First-principles data

At the r2SCAN level, the (110) surface plane of intermetallic MnFePtNi [P4mm, tetragonal] (d_slab = 7.6 Å) shows an E_vac − E_F of 4.64 eV.
At the PBE level, the (100) surface of RhCuAl4 [I422] (9.1 Å film) shows an E_vac − E_F of 4.28 eV.
According to PBE+SOC, the (0001) surface of trigonal Te [P3121] (7.9 Å film) has an E_vac − E_F of 4.55 eV. As measured, Te (P3121) has a work function of 4.7 eV (contact potential).
According to PBE, the (010) surface plane of HfVO4 (hafnium vanadium oxide) [Cmmm, orthorhombic] (d_slab = 13.3 Å) has an E_vac − E_F of 4.90 eV.
At the PBEsol level, the (010) surface of TiIrO4 [Cmmm] (12.9 Å film) shows an E_vac − E_F of 5.91 eV.
At the PBE level, the (11-20) surface plane of intermetallic NiAl [R-3m, rhombohedral] (d_slab = 9.5 Å) shows an E_vac − E_F of 4.19 eV. In experiments on NiAl (Pm-3m), the work function is 4.8 eV (single crystal, (110) face).
According to optB86b-vdW, a (001) thin film of CrB (chromium boride) (around 9 angstroms thick, outermost chromium swapped out for niobium) has an E_vac − E_F of 4.02 eV.
At the revPBE+D3(BJ) level, a (001) thin film of CdO (cadmium oxide) (around 12 angstroms thick, outermost cadmium swapped out for zinc) (remark: doubtful) shows an E_vac − E_F of 5.78 eV.